Calculated properties

NiCl2 (P6_3mc), ultrathin sheet, 1L by PBEsol+DMFT => largest lasting moment of a d shell in the paramagnet 1.871 μB, largest instantaneous moment of a d shell 1.905 μB
Ti3MoAlCo (Amm2) by PET-OMat-S (machine-learned potential) => bulk modulus 137 GPa
Hf8Si (I4/mmm), hafnium-site titanium (next to 10 Hf and 2 Si), 1/24 substitution by r2SCAN => lattice constant a 9.352 Å, lattice constant c 4.266 Å, mean distance from the doped site to its 12 nearest neighbours 3.054 Å, change in volume per atom -0.835 %
MoReSe4 (Pmmn), ultrathin sheet, 4L by r²SCAN+D3(BJ) => work function 4.34 eV
ThS2 (Fm-3m), neutral native thorium interstitial, supercell size: 48 atoms by revPBE0 => computed gap between filled and empty levels 1.999 eV
SrCaMg2Hg4Al4 (C2/m) by r2SCAN => computed band gap 0.00 eV
V2MoB4 (Immm), boron-site carbon (9-fold site), 1/20 substitution by PET-MAD-S 1.6 (machine-learned potential) => substitution energy 1.55 eV
K2OsBr6 (Fm-3m), neutral bromine vacancy defect, 36-site supercell, all Δμ = 0 relative to the elemental phases by r2SCAN => defect formation energy 1.78 eV
Hf3MnN (Cmcm), neutral manganese vacancy defect, supercell size: 30 atoms by r2SCAN => mean outward shift of the defect site's first shell of neighbours 0.029 Å, largest shift of a host atom 0.121 Å
(1 1 0) AgInSn surface (F-43m), 11.7 Å thick film by LDA => work function 4.48 eV
Hf3Ti3VN7 (R3m), hafnium-site molybdenum (site 1 of 3), 16.7% Mo doping by PBEsol => density of states within about 0.4 eV of the Fermi level 0.453 states/eV per atom
Ba8Au2P2TeSeS2 (Pm) by PBEsol (remark: doubtful: the gap is so narrow that the bands may be inverted) => mean electron mass 0.99 electron masses
CaRh2GaSi (I4mm), gallium-site indium, 1/5 substitution by PBEsol => substitution energy 0.94 eV
AlB3N2P2 (Cm) by HSE12 => computed smallest direct gap 3.388 eV, median energy of the optical transitions 7.657 eV
Mo2Co3Si4 (Imm2), (100) surface, 7.7 Å film by r2SCAN => computed band gap 0.00 eV
(1 0 0) Zr2TiGa2 surface (P4/mbm), 7.0 Å thick film by BEEF-vdW => work function 3.99 eV
In3Ga2AsSb4 (Cm), (010) surface, 8.9 Å film by HSE06 (remark: doubtful: it includes the strain energy of another functional's geometry) => surface energy 0.45 J/m²
(10-10) BaZrNb2O8 surface (P-3m1), 5.1 Å thick film by WC => electron affinity 4.83 eV
Hf2Ta2V3C7 (R3m) by r2SCAN => lattice constant a 3.110 Å, lattice constant c 52.91 Å
(0 0 1) Pt4AuSn surface (P2_1/m), 20.8 Å thick film by r²SCAN+SOC => work function 5.08 eV
BaAuSbTe3 (P21/m), Bi substituting for Te (next to 1 Au and 2 Sb), 1 in 12 by r2SCAN => lattice constant a 9.314 Å, lattice constant b 4.482 Å
Sr3NiIrO6 (R-3c) by HSE03 => computed widest gap near the Fermi level 1.410 eV, computed gap between filled and empty levels 1.136 eV, largest spin moment on one atom 1.732 μB [expt.: ordered moment 1.5 μB (rhombohedral chain structure (K4CdCl6-type), for Ni, 2 K, neutron powder diffraction)]
AgPbI3 (Cmc21), sheet, 1 layer by r²SCAN+D3(BJ) => energy of formation -0.71 eV per atom
Cd2Sn3ZnO6 (Cm), neutral antisite cadmium on the tin sublattice (site 3 of 3), 24-site supercell, all Δμ = 0 relative to the elemental phases by r²SCAN+D3(BJ) => defect formation energy 2.08 eV
Mg3Cd3S2Se4 (P3m1), Br substituting for S (next to 4 Mg), 1 in 8 by WC (remark: doubtful: it includes the strain energy of another functional's geometry) => substitution energy 1.38 eV
Ti2Fe2RhPtAl2 (P-4m2) by PBEsol => lattice constant a 4.204 Å, lattice constant c 5.946 Å
orthorhombic Cd2SnO4, cadmium-site selenium, 1/8 substitution by r2SCAN => substitution energy 4.07 eV
Rh2Pd7 (P-31m) by PET-MAD-S 1.6 (machine-learned potential) => elastic constant C44 50.42 GPa, Poisson's ratio (Hill average) 0.370, longitudinal speed of sound in a polycrystal 4.845 km/s, transverse speed of sound in a polycrystal 2.199 km/s, elastic Debye temperature 302.1 K
Zr4NiSi4 (C2/m), neutral zirconium vacancy defect (next to 3 Ni, 6 Si and 5 Zr), supercell size: 27 atoms by HSE06 (remark: doubtful: the average over energy may be far from the value at the Fermi level itself, and can even change the other way) => density of states within about 0.4 eV of the Fermi level 0.359 states/eV per atom
(1 0 0) GdCu2Ge2 surface (I4/mmm), 4.0 Å thick film by PET-OMat-S (machine-learned potential) => surface energy 1.20 J/m²
(10-10) SrCu3Si2 surface (P6_3/mmc), 7.0 Å thick film by PET-MAD-S 1.6 (machine-learned potential) => surface energy 1.39 J/m²
(1 0 0) ScNiSi3 surface (Cmmm), 3.8 Å thick film by r2SCAN => work function 4.70 eV